Calculated properties

Within optB86b-vdW, ordered Sn0.125Ge0.125Si0.75 (Cm) is found to have a volume of 22.3 Å³ per atom. Ga3 In3 La1 Li1 (P-4m2) was studied in PET-OMat-S (machine-learned potential), where its volume equals 22.9 Å³ per atom. Within PBEsol, xenotime YPO4 is found to have a volume of 11.9 Å³ per atom. Measurements on YPO4 (I41/amd) find a volume of 11.94 Å³/atom (diffraction). InGaNAs (R3m) was studied in r2SCAN, where its volume equals 18.9 Å³ per atom.